Calculated properties

rhombohedral Al2Se3 [R-3m] | r²SCAN+rVV10 | energy of formation -0.92 eV per atom [experimental value: Al2Se3 (phase not stated): formation enthalpy -540 kJ/mol (298 K)]
Ga2SbS4 [I4/m], +1.6% biaxial strain in the (001) plane | r²SCAN | energy relative to the unstrained cell 1.690 meV/atom | mean in-plane stress, positive in tension 0.595 GPa
trigonal K2AlO2F [P-3m1] | r²SCAN | hole mass (harmonic mean over directions) 4.700 m_e
Cd3PbSeTe3 [R3m] | vdW-DF2 | mean electron mass 0.18 electron masses
trigonal BaZnBiH [P3m1] | MACE-MPA-0 (machine-learned potential) | lowest optical phonon at the zone centre (negative if imaginary) 77.62 cm⁻¹
Au2CuSiTe4 [I-4] | PET-OMat-S (machine-learned potential) | elastic constant C44 22.66 GPa | Poisson's ratio (Hill average) 0.361 | longitudinal speed of sound in a polycrystal 3.248 km/s | transverse speed of sound in a polycrystal 1.513 km/s | elastic Debye temperature 165.4 K
tetragonal ordered Mg0.25Cd0.5Hg0.25Se [I-42m] | HLE17 | mean electron mass 0.16 electron masses
rhombohedral MgAgCl3 [R-3], +4.5% biaxial strain in the (0001) plane | PBEsol | volume 22.7 Å³ per atom
BIBO (BiB3O6) | PBEsol | volume 11.6 Å³ per atom [experimental value: volume 11.13 Å³/atom (diffraction)]
Fr2TlGaCl6 [Fm-3m] | PBEsol | energy of formation -1.49 eV per atom
chalcopyrite ZnSnN2, +1% biaxial strain in the (001) plane, other dimensions held | HSE06 | lowest optical phonon at the zone centre (negative if imaginary) 147.4 cm⁻¹
orthorhombic ordered Rb0.5Li0.5I [Cmcm] | PBEsol | computed band gap 3.75 eV
trigonal Li2BaSe2 [P-3m1] | PBEsol | computed smallest direct gap 2.787 eV
tetragonal Tl2MgSiS4 [I-42m] | PET-OMAD-S (machine-learned potential) (remark: without LO-TO splitting) | top optical phonon 495 cm⁻¹
monoclinic MgAgInTe3 [Cm] | optPBE-vdW | shear modulus (Hill average) 11.56 GPa | Young's modulus (Hill average) 31.21 GPa | Poisson's ratio (Hill average) 0.350 | longitudinal speed of sound in a polycrystal 3.183 km/s | transverse speed of sound in a polycrystal 1.528 km/s
orthorhombic BaSrCdAs2 [Cmc21], -3% biaxial strain in the (001) plane | r²SCAN | volume 29.8 Å³ per atom
tetragonal ordered Cs0.25K0.25Rb0.5LiTe [I4mm] | PBEsol | volume 31.5 Å³ per atom
triclinic V4AlZn5 [P1] | WC | density of states within about 0.4 eV of the Fermi level 0.636 states/eV per atom
Hg2SiS4 [I-4] | r²SCAN | energy of formation -0.47 eV per atom
hexagonal V4N2AsSb [P-6m2] | HSE06 | energy of formation -0.69 eV per atom
monoclinic ordered Lu2Te2.5S0.5 [Pm] | vdW-DF2 | computed band gap 1.08 eV
orthorhombic CoCuPd8 [Cmmm], at 3 GPa | GAM | volume 15.0 Å³ per atom
rhombohedral ordered In1.5Ga0.5Se3 [R3] | LDA | density of states within about 0.2 eV of the Fermi level 0.151 states/eV per atom
CdMg2SeTe2 [C222], on the lattice of CdMg2STe2 | PBEsol+D3 | computed band gap 0.83 eV